Simulation summary

With DFT (PBEsol), we obtain for cubic Cu1 O8 Rh4 Zn1 (F-43m) a DOS near E_F (about ±0.4 eV) of 0.395 states/eV per atom.

With vdW-DF-C09, we obtain for CsCl-type RuSi (Pm-3m) a DOS near E_F (about ±0.2 eV) of 0.120 states/eV per atom.

Calculations on ZrPtSi2 (Pmn21) (+2.4% biaxial strain in the (010) plane) with vdW-DF-cx yield a DOS near E_F (about ±0.2 eV) of 0.332 states/eV per atom.

As measured, Ge3N4 (Fd-3m) has a shear modulus of 141 GPa (γ, spinel, nanoindentation). Calculations on gamma-Ge3N4 (Fd-3m) with PET-OMat-S (machine-learned potential) yield a G_H of 159.2 GPa, an E_VRH of 381.0 GPa, an elastic constant C11 of 351.1 GPa, an elastic constant C12 of 138.8 GPa, an elastic constant C44 of 208.8 GPa and a Voigt-Reuss-Hill Poisson ratio ν_VRH of 0.197.

Calculations on trigonal Ge2 Sc2 Te5 (P-3m1) with DFT-LDA (remark: without LO-TO splitting) yield a maximum zone-center phonon frequency (no LO-TO splitting) of 248 cm⁻¹.

In the lab, Co1 Fe1 (Pm-3m) shows a volume of 11.66 Å³/atom (diffraction). Calculations on orthorhombic Co1 Fe1 (Cmmm) with DFT (PBE) yield a volume of 11.4 A^3/atom.

With DFT (PBEsol), we obtain for hcp gold (+3.6% shear strain between [1-100] and [0001]) a DOS near E_F (about ±0.2 eV) of 0.314 states/eV per atom and a ⟨v_F⟩ of 12.55 10⁵ m/s.

With MACE-MPA-0 (machine-learned potential), we obtain for InGaNAs (R3m) a G_H of 28.93 GPa, an E_VRH of 76.68 GPa, an elastic constant C11 of 129.8 GPa, an elastic constant C12 of 52.88 GPa, an elastic constant C13 of 42.12 GPa and an elastic constant C33 of 125.7 GPa.

Calculations on monoclinic Cd1 Cl1 In1 S2 (P2/m) with DFT-LDA yield an average distance from the In site to its 4 nearest neighbors of 2.520 Å.

With r²SCAN+rVV10, we obtain for ZrSiO (P4/nmm) a calculated E_gap of 0.00 eV.

With DFT (PBEsol), we obtain for orthorhombic ordered In0.5Al0.5As (Pmn21) a density of 4.778 g/cm^3, an average nearest-neighbor distance ⟨d_NN⟩ of 2.496 Å, an a-axis length of 4.151 Å, a b-axis lattice constant of 7.181 Å, a c lattice constant of 6.800 Å and a mean first-shell distance at the As site of 2.511 Å.

With DFT (PBEsol), we obtain for tetragonal Cr2 N2 Nb1 W1 (P4/nmm) (P4/nmm order with 0% unlike pairs) (remark: doubtful: it includes the strain energy of another functional's geometry) a ΔE_f of -0.59 eV per atom.

With optB88-vdW, we obtain for rhombohedral ordered AsSbS1.5Se1.5 (R3m) (at 1 GPa) a calculated direct gap E_g,dir of 0.304 eV.

As measured, Rh2 Sn1 (Pnma) has a = 5.52, b = 4.221, c = 8.209 Å (diffraction, on the paper's own axes). With r2SCAN meta-GGA, we obtain for orthorhombic Rh2 Sn1 (Pnma) an a-axis length of 5.553 Å, a b-axis lattice constant of 4.229 Å, a c lattice constant of 8.064 Å, a density of 11.38 g/cm^3, an average nearest-neighbor distance ⟨d_NN⟩ of 2.659 Å and a minimum first-shell distance around Sn of 2.647 Å.

With RPBE, we obtain for rhombohedral Bi2 Fe1 Mn1 O6 (R3) (remark: doubtful: the run may have ended in a false, metastable or unconverged electronic or spin state) a net spin moment of 0.05 μB/atom.

When unstrained Sb2Se3 (Pnma) is measured, the band gap is 1.2 eV (300 K). Calculations on Sb2Se3 (Pnma) (+1.5% biaxial strain in the (100) plane, other dimensions held) with PBE+D3(BJ) yield a calculated E_gap of 0.82 eV.